Simulation summary

Crystal	Symmetry	System	Theory	Remark	Result	lab value
Ba₂Sb	I4/mmm	-	PW91	-	DOS near E_F (about ±0.2 eV) 0.552 states/eV per atom	-
L12 Pt₃In	-	-	BLYP	doubtful	DOS near E_F (about ±0.2 eV) 0.873 states/eV per atom	-
body-centered cubic molybdenum	-	+1.2% axial strain in the [111] direction	DFT (LDA)	-	V/N 15.2 Å3/atom	unstrained Mo (Im-3m): volume 15.57 Å³/atom (diffraction)
Cs2AuTlI6	P4/mmm	at 8 GPa	DFT-r2SCAN	doubtful	DOS near E_F (about ±0.2 eV) 0.164 states/eV per atom	-
M'-YTaO4	P2/c	-1% biaxial strain in the (010) plane	DFT-PBE	doubtful: the result may have an error that comes from the set-up or the analysis	electron effective mass 1.79 mₑ	-
ordered Sn₀.₅Si₀.₅O₂	Cmmm	-	PET-MAD-S 1.6 (machine-learned potential)	-	lowest optical-branch frequency at the BZ center (negative for an imaginary mode) 153.0 cm⁻¹	-
HfZr₂TiO₈	P4̄m2	-	DFT-PBEsol	doubtful: it includes the strain energy of another functional's geometry	formation energy from the elements -3.40 eV/atom	-
cubic perovskite KPbCl₃	-	-	DFT-PBE	-	electron effective mass 0.28 mₑ	-